Computed values

PET-OMAD-S (machine-learned potential) gives In4PSb3 in Cm (remark: without LO-TO splitting) a top optical phonon of 279 cm⁻¹.

DFT-r2SCAN predicts that In3GaTe4 in I422, tetragonal (+2% biaxial strain in the (001) plane) has a lattice constant a of 8.638 Å, a lattice constant c of 7.124 Å, a density of 5.776 g/cm³ and a strain normal to the (001) plane of -0.857 %.

DFT (LDA) predicts that SiC in F-43m (on the lattice of GeC) (remark: without LO-TO splitting) has a top optical phonon of 683 cm⁻¹. Experimentally, unstrained SiC (3C (zinc blende), F-43m) has a highest zone-centre phonon of 797.5 cm⁻¹ (292 K, FTIR reflectance).

DFT-PBE gives MnZnTiO4 in Imma (+0.75% uniaxial strain along [001]) a volume of 11.4 Å³ per atom.

r²SCAN+SOC gives TaVN2 in P-6m2, hexagonal a density of states within about 0.2 eV of the Fermi level of 0.057 states/eV per atom.

DFT-PBEsol gives TiSiO4 in P2 (+1.5% uniaxial strain along [010]) a volume of 16.0 Å³ per atom.

DFT-PBE gives HfTi3O8 in P2, monoclinic an energy of formation of -3.16 eV per atom.

PET-OMAD-S (machine-learned potential) predicts that CaFCl in F-43m, cubic has a lowest optical phonon at the zone centre (negative if imaginary) of 122.1 cm⁻¹.

DFT (LDA) gives In3Sn2 in Fmmm, orthorhombic (+2.4% biaxial strain in the (001) plane) a density of states within about 0.2 eV of the Fermi level of 0.494 states/eV per atom and a mean in-plane stress, positive in tension of 0.492 GPa.

DFT-PBE gives rubidium chloride in Pm-3m, cubic a mean electronic relative permittivity of 2.587. As measured, RbCl (Fm-3m) has an electronic permittivity of 2.19.

WC predicts that HfSnSi2O8 in I-4m2, tetragonal has a hole mass (harmonic mean over directions) of 2.351 m_e.

DFT-PBEsol gives LaYTa2O8 in C2, monoclinic (-0.8% biaxial strain in the (100) plane) a lattice constant a of 7.042 Å, a lattice constant b of 11.03 Å, a lattice constant c of 5.047 Å, a density of 7.831 g/cm³, a mean distance to the nearest neighbour of 1.977 Å and a shortest distance from Ta to its first shell of neighbours of 1.866 Å.